Computed values

Experiment gives GaAlO3 (alloy, R-3c) a band gap of 6.45 eV (film, XPS energy-loss onset). At the PBE level, GaAlO$_3$ (No. 155) (biaxial ε$_∥$ = +1%, (0001) plane) shows a calculated energy gap of 3.87 eV.
According to PBEsol, GaAl$_2$As$_2$Bi (No. 156) has a cell volume per atom of 25.6 Å3/atom.
According to HSE06, InAl$_3$P$_2$As$_2$ (No. 6) ((001) biaxial strain, ε$_∥$ = +2.4%, ε$_⊥$ = 0) has a calculated energy gap of 1.75 eV.
At the PBE+D3 level, an isolated sheet of In$_2$Te$_3$ (diindium tritelluride) shows a conduction band minimum below the vacuum level of 4.10 eV.